Calculated properties

Ca6 Eu1 [R-3, rhombohedral], (0001) in-plane biaxial strain of +2.4%, no out-of-plane cell relaxation | DFT-PBEsol (remark: doubtful: the average over energy may be far from the value at the Fermi level itself, and can even change the other way) | electronic DOS in a window of about ±0.2 eV centered on the Fermi energy 1.429 states/eV per atom
Ag8 Au1 [I4/mmm, tetragonal] | OFR2 | electronic DOS in a window of about ±0.2 eV centered on the Fermi energy 0.275 states/eV per atom
Al1 Mo1 Ni1 Ta1 [F-43m, cubic] | rMS-RPBEl | electronic DOS in a window of about ±0.2 eV centered on the Fermi energy 0.404 states/eV per atom | avg. Fermi velocity vF 2.280 10⁵ m/s
Pd3 S5 Se1 [R3, rhombohedral], -1% biaxial strain parallel to (0001) | r²SCAN+D3(BJ) | electronic DOS in a window of about ±0.2 eV centered on the Fermi energy 0.270 states/eV per atom | energy difference ΔE with respect to the unstrained lattice 1.832 meV per atom | average in-plane normal stress (+ tensile, − compressive) -1.760 GPa
Gd1 Te2 [P4/nmm, tetragonal], +1% [001] uniaxial strain | mBEEF (remark: doubtful) | electronic DOS in a window of about ±0.2 eV centered on the Fermi energy 0.205 states/eV per atom
Co6PtPd [P4/mmm] | r²SCAN+rVV10 | electronic DOS in a window of about ±0.2 eV centered on the Fermi energy 0.761 states/eV per atom | spin polarization around the Fermi energy -66.53 % | maximum site-projected spin moment 2.015 Bohr magnetons
Fe1 Sn1 [P6/mmm, hexagonal], constrained to the FeGe lattice | DFT (LDA) | electronic DOS in a window of about ±0.2 eV centered on the Fermi energy 1.004 states/eV per atom | spin polarization around the Fermi energy -72.06 % | maximum site-projected spin moment 1.095 Bohr magnetons; vs experiment: unstrained Fe1 Sn1 (hexagonal kagome (CoSn type), P6/mmm): ordered moment 1.85 μB (for Fe, 100 K)
V4 W1 [R-3m, rhombohedral], 3 GPa | TM | electronic DOS in a window of about ±0.2 eV centered on the Fermi energy 1.413 states/eV per atom
Ag3 Pd5 [C2/m, monoclinic], C2/m site ordering, fraction of unlike pairs = 46% | DFT (LDA) | electronic DOS in a window of about ±0.2 eV centered on the Fermi energy 0.852 states/eV per atom | relative energy vs. Imm2 ordering -10.89 meV per atom
Ag3 Sc1 [P4/nmm, tetragonal] | DFT-PBEsol | electronic DOS in a window of about ±0.2 eV centered on the Fermi energy 0.810 states/eV per atom
PdAl2Br4Cl2 [I4/mmm], on the lattice of PdTl2Br4Cl2 | DFT-PBEsol | electronic DOS in a window of about ±0.2 eV centered on the Fermi energy 0.256 states/eV per atom
Au2 Ga1 Y4 Zn1 [R-3m, rhombohedral] | DFT-HSE06 | electronic DOS in a window of about ±0.2 eV centered on the Fermi energy 0.496 states/eV per atom